Calculated properties

## Al₂GaIn₂N₈Y₃ (Cm, no. 8), +2.4% uniaxial strain along [100]
r²SCAN results
volume: 12.5 Å3/atom

## Se₄VW (Cmmm, no. 65)
GGA-PBE results
volume: 21.3 Å3/atom

## CrSe (P63/mmc)
PET-OMat-S (machine-learned potential) results
volume: 19.6 Å3/atom
measured: volume = 17.69 Å³/atom (diffraction)

## B₃Ni₂Tm₅ (R3̄m, no. 166)
GGA-PBE results
volume: 18.8 Å3/atom